Simulation summary

[SOGGA11] In4AlPAs4 (#44), +3% uniaxial strain parallel to [100]: volume = 27.3 Å³ per atom
[WC] TeO3 (#52): volume = 13.0 Å³ per atom [experiment: TeO3 (R-3c): volume 11.35 Å³/atom (diffraction)]
[DFT-PBEsol] CdSiO3 (#148): volume = 10.4 Å³ per atom [experiment: CdSiO3 (P21/c): volume 12.62 Å³/atom (293 K, diffraction)]
[DFT-PBEsol] Ta4Ge3P (#5): volume = 16.9 Å³ per atom
[MACE-MPA-0 (machine-learned potential)] CuSO4 (#82) (remark: doubtful: it relaxed to a cell whose proportions differ from the given one's by over 8%): volume = 14.4 Å³ per atom [experiment: CuSO4 (Pnma): volume 11.30 Å³/atom (diffraction)]
[PET-MAD-S 1.6+D3(BJ) (machine-learned potential)] MgCaO2 (#166): volume = 11.3 Å³ per atom
[DFT-r2SCAN] AlSnO3 (#162): volume = 13.8 Å³ per atom
[DFT-r2SCAN] MgGa2O4 (#63): volume = 9.4 Å³ per atom
[rMS-RPBEl] scheelite-type BaWO4 (#88): volume = 17.8 Å³ per atom
[MACE-MPA-0 (machine-learned potential)] ThCr2Si2-type LaCo2P2, under an applied pressure of 6 GPa: volume = 15.0 Å³ per atom
[vdW-DF2] NaSr2AgCl6 (R3): volume = 30.0 Å³ per atom
[MS0] ZrO2 (#137): volume = 11.4 Å³ per atom [experiment: volume 11.13 Å³/atom (diffraction)]
[TM] IrSn2 (#225): volume = 21.2 Å³ per atom [experiment: volume 21.22 Å³/atom (diffraction)]
[DFT-r2SCAN] Ti2Pt2TlSb (#122): volume = 20.1 Å³ per atom
[r²SCAN+D4] Cd2SeS (#65): volume = 28.1 Å³ per atom
[PET-MAD-S 1.6 (machine-learned potential)] Be3Zn3SeTe5 (P3m1): volume = 24.7 Å³ per atom
[DFT-HSE06] BaNiSn3 (#107), biaxially strained by +2% in the (001) plane: volume = 26.0 Å³ per atom
[DFT-PBEsol] Hg3Zn3Se2S2Te2 (#8): volume = 26.1 Å³ per atom
[DFT-r2SCAN] Fe2RuIn3 (#123) (remark: doubtful): volume = 16.5 Å³ per atom
[r²SCAN+SOC] WAlS4 (#65): volume = 19.0 Å³ per atom
[DFT-PBEsol] BaCa3ZnAg (#44): volume = 31.6 Å³ per atom
[DFT-r2SCAN] AgAlS2 (#115): volume = 21.2 Å³ per atom [experiment: AgAlS2 (P3m1): volume 18.14 Å³/atom (diffraction)]
[LDA+SOC] beta-Sn (#141), +0.5% uniaxial strain parallel to [001]: volume = 26.2 Å³ per atom [experiment: unstrained Sn (I41/amd): volume 27.05 Å³/atom (diffraction)]
[DFT-PBEsol] KAuSi2 (P4/mmm): volume = 40.8 Å³ per atom
[BEEF-vdW] AlCu (#8): volume = 13.7 Å³ per atom [experiment: AlCu (C2/m): volume 14.03 Å³/atom (diffraction)]
[DFT-HSE06] Ga4AsPSb2 (#82), +1.5% uniaxial strain parallel to [100]: volume = 25.2 Å³ per atom
[r²SCAN-L] Pb4HgSe2Te3 (#160): volume = 31.9 Å³ per atom
[PET-OMat-S (machine-learned potential)] ScY2N3 (#71): volume = 13.7 Å³ per atom
[DFT-r2SCAN] LaZnAl (Ima2): volume = 23.1 Å³ per atom
[DFT-HSE06] Ti3TaGe2 (P-3m1): volume = 15.7 Å³ per atom
[DFT-HSE06] Cs2MgC2O6 (#166): volume = 16.9 Å³ per atom
[PET-MAD-S 1.6 (machine-learned potential)] Rb2InBiBr6 (#146): volume = 39.7 Å³ per atom